1. Mn4Te3Se (R-3m), +0.75% uniaxial strain along [0001]: DFT (PBEsol) lattice constant a 7.874 angstrom, lattice parameter c 9.717 angstrom, crystallographic density D$_{x}$ 6.508 g/cm3, mean NN distance 2.791 angstrom, d$_{min}$(Te–first shell) 2.791 angstrom, first-shell Te bond distance (max.) 2.791 angstrom
2. chalcopyrite GaInP$_{2}$, -1.5% (001) biaxial strain: DFT (PBEsol) lattice constant a 5.582 angstrom, lattice parameter c 11.41 angstrom, crystallographic density D$_{x}$ 4.604 g/cm3, mean NN distance 2.395 angstrom, d$_{min}$(Ga–first shell) 2.352 angstrom, first-shell Ga bond distance (max.) 2.352 angstrom
3. Ni$_{4}$O$_{5}$Zn (Immm, #71), +1% (001) biaxial strain: DFT (PBE) lattice constant a 3.039 angstrom, lattice parameter b 4.281 angstrom, lattice parameter c 14.86 angstrom, crystallographic density D$_{x}$ 6.530 g/cm3, mean NN distance 2.103 angstrom, d$_{min}$(Ni–first shell) 2.093 angstrom
4. NbTa (Pm-3m, #221), pressurized to 4 GPa: DFT (PBE) lattice constant a 3.290 angstrom, crystallographic density D$_{x}$ 12.77 g/cm3, mean NN distance 2.849 angstrom, average Ta-site bond length (8 nearest neighbors) 2.849 angstrom
5. AlLa$_{2}$O$_{6}$Sc (P4/mmm, #123), pressurized to 6 GPa: DFT (PBE) lattice constant a 3.930 angstrom, lattice parameter c 7.725 angstrom, crystallographic density D$_{x}$ 6.203 g/cm3, mean NN distance 2.068 angstrom, d$_{min}$(Al–first shell) 1.810 angstrom, first-shell Al bond distance (max.) 1.965 angstrom
6. CGeHfSn (R3m, #160), pressurized to 3 GPa: DFT (PBEsol) lattice constant a 3.629 angstrom, lattice parameter c 20.89 angstrom, crystallographic density D$_{x}$ 7.984 g/cm3, mean NN distance 2.277 angstrom, d$_{min}$(Hf–first shell) 2.172 angstrom, first-shell Hf bond distance (max.) 2.172 angstrom
7. WCl2Br2 (Cm), at 3 GPa: PBE+D3(BJ) lattice constant a 11.46 angstrom, lattice parameter b 6.546 angstrom, lattice parameter c 8.108 angstrom, crystallographic density D$_{x}$ 6.077 g/cm3, mean NN distance 2.405 angstrom, average W-site bond length (7 nearest neighbors) 2.484 angstrom
8. Al$_{5}$Zn$_{2}$ (C2/m, #12), +3% (001) biaxial strain: DFT (r2SCAN) lattice constant a 9.597 angstrom, lattice parameter b 2.929 angstrom, lattice parameter c 8.148 angstrom, crystallographic density D$_{x}$ 3.877 g/cm3, mean NN distance 2.756 angstrom, d$_{min}$(Al–first shell) 2.764 angstrom
9. Hf3SSe5 (R3), -0.5% biaxial strain in the (0001) plane: r²SCAN+D3(BJ) lattice constant a 6.415 angstrom, lattice parameter c 18.53 angstrom, crystallographic density D$_{x}$ 7.259 g/cm3, mean NN distance 2.600 angstrom, d$_{min}$(S–first shell) 2.529 angstrom, first-shell S bond distance (max.) 2.529 angstrom
10. W2MoS4Se2, sheet: DFT (PBEsol) lattice constant a 3.185 angstrom, lattice parameter b 16.54 angstrom, mean NN distance 2.422 angstrom, out-of-plane distance between the outermost atoms 3.299 angstrom, d$_{min}$(W–first shell) 2.391 angstrom, first-shell W bond distance (max.) 2.518 angstrom
11. Sr2BN2Br (R-3m), -2% biaxial strain in the (0001) plane: DFT (PBEsol) lattice constant a 4.004 angstrom, lattice parameter c 26.89 angstrom, crystallographic density D$_{x}$ 3.924 g/cm3, mean NN distance 2.036 angstrom, d$_{min}$(Br–first shell) 3.241 angstrom, first-shell Br bond distance (max.) 3.241 angstrom [measured: unstrained Sr2BN2Br (trigonal): density = 3.77 g/cm³ (X-ray density); unstrained Sr2BN2Br (R-3m): a = 4.117 Å (powder X-ray diffraction)]
12. MoSeTe (P-6m2, #187), +2% (0001) biaxial strain: rev-vdW-DF2 lattice constant a 3.484 angstrom, lattice parameter c 13.41 angstrom, crystallographic density D$_{x}$ 7.130 g/cm3, mean NN distance 2.652 angstrom, d$_{min}$(Te–first shell) 2.722 angstrom, first-shell Te bond distance (max.) 2.722 angstrom
13. Cl$_{3}$La$_{2}$N (Ibam, #72), -0.5% (001) biaxial strain: DFT (PBEsol) lattice constant a 6.787 angstrom, lattice parameter b 13.62 angstrom, lattice parameter c 6.085 angstrom, crystallographic density D$_{x}$ 4.701 g/cm3, mean NN distance 2.622 angstrom, d$_{min}$(Cl–first shell) 2.882 angstrom [measured: Cl3La2N (Ibam): a = 6.922, b = 13.758 Å (Guinier powder X-ray diffraction, on the paper's own axes)]
14. AlAsBrCu (I2$_{1}$2$_{1}$2$_{1}$, #24), -0.8% (001) biaxial strain: DFT (PBE) lattice constant a 5.861 angstrom, lattice parameter b 6.059 angstrom, crystallographic density D$_{x}$ 3.985 g/cm3, mean NN distance 2.381 angstrom, d$_{min}$(Al–first shell) 2.398 angstrom, first-shell Al bond distance (max.) 2.528 angstrom
15. Bi$_{4}$Sb$_{2}$Te$_{9}$, isolated sheet: DFT (PBEsol) lattice constant a 4.306 angstrom, lattice parameter b 22.41 angstrom, mean NN distance 3.039 angstrom, out-of-plane distance between the outermost atoms 7.504 angstrom, d$_{min}$(Te–first shell) 2.964 angstrom, first-shell Te bond distance (max.) 3.232 angstrom
16. Hf4TiC2N3 (R3m), -0.75% uniaxial strain along [0001]: DFT (r2SCAN) lattice constant a 3.214 angstrom, lattice parameter c 38.65 angstrom, crystallographic density D$_{x}$ 11.93 g/cm3, mean NN distance 2.237 angstrom, d$_{min}$(Ti–first shell) 2.187 angstrom, first-shell Ti bond distance (max.) 2.215 angstrom
17. GeSiTiV (Pm, #6), -1.6% (010) biaxial strain: DFT (PBEsol) lattice constant a 2.755 angstrom, lattice parameter b 3.737 angstrom, lattice parameter c 5.556 angstrom, crystallographic density D$_{x}$ 5.941 g/cm3, mean NN distance 2.515 angstrom, d$_{min}$(Ge–first shell) 2.547 angstrom
18. BiCo$_{2}$CuO$_{4}$ (C2/m, #12), pressurized to 20 GPa: DFT (PBEsol) lattice constant a 12.39 angstrom, lattice parameter b 2.848 angstrom, lattice parameter c 4.660 angstrom, crystallographic density D$_{x}$ 9.262 g/cm3, mean NN distance 1.914 angstrom, d$_{min}$(Cu–first shell) 2.048 angstrom
19. beta-GaS, +1% (0001) biaxial strain: PBE+D3(BJ) lattice constant a 3.642 angstrom, lattice parameter c 15.37 angstrom, crystallographic density D$_{x}$ 3.829 g/cm3, mean NN distance 2.365 angstrom, d$_{min}$(Ga–first shell) 2.365 angstrom, first-shell Ga bond distance (max.) 2.457 angstrom [measured: unstrained GaS (GaS type, P63/mmc): a = 3.585 Å; unstrained GaS (hexagonal, P63/mmc): density = 3.75 g/cm³]
20. MgCuPBr (P4/mmm): DFT (PBE) lattice constant a 3.816 angstrom, lattice parameter c 5.189 angstrom, crystallographic density D$_{x}$ 4.367 g/cm3, mean NN distance 2.594 angstrom
21. FeNbS$_{4}$ (P-6m2, #187), FM: PBE+D3(BJ) lattice constant a 3.232 angstrom, lattice parameter c 11.39 angstrom, crystallographic density D$_{x}$ 4.465 g/cm3, mean NN distance 2.370 angstrom
22. GaIn$_{3}$Te$_{4}$ (I-42m, #121): DFT (PBEsol) lattice constant a 8.273 angstrom, lattice parameter c 6.897 angstrom, crystallographic density D$_{x}$ 6.505 g/cm3, mean NN distance 2.880 angstrom
23. InGa2N3 (P3m1), +3% biaxial strain in the (0001) plane: DFT (PBEsol) lattice constant a 3.392 angstrom, lattice parameter c 15.95 angstrom, crystallographic density D$_{x}$ 6.191 g/cm3, mean NN distance 1.995 angstrom, d$_{min}$(In–first shell) 2.107 angstrom, first-shell In bond distance (max.) 2.184 angstrom
24. Se$_{6}$Sn$_{2}$Ti, isolated sheet: DFT (PBE) lattice constant a 3.715 angstrom, lattice parameter b 20.01 angstrom, mean NN distance 2.645 angstrom, out-of-plane distance between the outermost atoms 3.245 angstrom, d$_{min}$(Sn–first shell) 2.702 angstrom, first-shell Sn bond distance (max.) 2.778 angstrom